compound	space group	case	theory	remark	result	experiment
tetragonal ordered Ge$_{0.75}$Si$_{0.25}$	P$\bar{4}$m2, tetragonal	-3% biaxial strain in the (100) plane	LDA	-	strain-induced change in total energy 22.87 meV per atom; mean in-plane stress σ$_∥$ (positive = tensile) -5.763 GPa	-
hexagonal AgAl	P$\bar{6}$m2, hexagonal	-	PBEsol	-	mean density of states in a window of roughly ±0.2 eV centred on E$_F$ 0.241 states/eV per atom; average electron speed at the Fermi level 9.905 10⁵ m/s; ħω_p (directional average) 6.899 eV; bare in-plane plasma frequency ω$_p$,ab 6.895 eV; c-axis unscreened plasma energy 6.907 eV; direction-averaged ρλ 12.07 10⁻¹⁶ Ω m²	-
Pt2MgCoO4	P2/m	-	LDA	doubtful: it includes the strain energy of another functional's geometry	E$_{form}$ -1.52 eV/atom	-
tetragonal Cs$_2$CuAsBr$_6$	P4/mmm, tetragonal	at 6 GPa	PET-OMat-S (machine-learned potential)	-	atomic volume 27.3 Å³/atom	-
orthorhombic ordered W$_{0.5}$Mo$_{0.5}$O$_3$	Amm2, orthorhombic	-1% biaxial strain in the (001) plane	r2SCAN	without LO-TO splitting	highest phonon wavenumber at q = 0 (without LO–TO splitting) 1012 cm^-1	-
tetragonal ordered KCl$_{0.5}$I$_{0.5}$	P4/mmm, tetragonal	on the lattice of Tl2ClI	r2SCAN	without LO-TO splitting	highest phonon wavenumber at q = 0 (without LO–TO splitting) 148 cm^-1	-
cubic TiO$_2$	Fd$\bar{3}$m, cubic	-	PET-OMat-S+D3(BJ) (machine-learned potential)	-	atomic volume 24.6 Å³/atom	TiO2 (P42/mnm): volume = 10.41 Å³/atom (diffraction)
monoclinic ordered MgSn$_{0.5}$Ge$_{0.5}$N$_2$	Pc, monoclinic	-0.75% biaxial strain in the (100) plane	mBJ	-	m$_e$* 0.29 m_e	-
beta-WP$_2$	-	+2.4% shear strain between [010] and [001]	PET-MAD-S 1.6 (machine-learned potential)	-	strain-induced change in total energy 3.356 meV per atom; tangential stress 2.999 GPa	-
fcc Ni	-	+1.5% shear strain between [110] and [001]	PBE	-	net magnetic moment μ 0.62 Bohr magnetons per atom	unstrained Ni (Fm-3m): saturation moment per atom = 0.6 μB (bulk)
tetragonal Sr$_2$HfSnO$_6$	I4/m, tetragonal	-3% uniaxial strain along [110], other dimensions held	vdW-DF	doubtful: the cells may be in different spin or electronic states, so their differences needn't come from the stated change	m$_e$* 0.50 m_e	-
ordered In$_{0.75}$Ga$_{0.25}$Te	-	sheet, +1.5% biaxial strain in its plane	PBE+D3(BJ)	-	IP 5.34 eV	-